First-principles data

| formula | symmetry | experimental value | theory | remark | total magnetic moment per atom [μB per atom] |
|---|---|---|---|---|---|
| Cu2CoO4 | Fd-3m, cubic | - | r²SCAN+U | - | 0.14 |
| MnNiSi | Pnma | net moment = 0.873 μB/atom | r²SCAN+rVV10 | - | 1.01 |
| AgW7Se16 | Cm, monoclinic | - | r²SCAN+rVV10 | the magnetic order is undecided | 0.03 |
| W3B2 | Fddd | - | r2SCAN | - | 0.00 |
| TiV3N4 | Pm-3m, cubic | - | r2SCAN | - | 0.00 |
| IrVO5 | Pnma, orthorhombic | - | r²SCAN+U | - | 0.00 |
| GdVF6 | Fm-3m, cubic | - | r²SCAN+U | the magnetic order is undecided | 0.62 |
| SrRe2O8 | P-3m1, trigonal | - | r2SCAN | - | 0.00 |
| Na2UGeO6 | P21/m, monoclinic | - | r²SCAN+rVV10 | - | 0.00 |
| Mg2Al2S5 | P-3m1 | - | optB86b-vdW | - | 0.00 |
| AgSb3 | R-3m, rhombohedral | - | r²SCAN+rVV10 | - | 0.00 |
| ZrGeTe3 | R-3 | - | r2SCAN | - | 0.00 |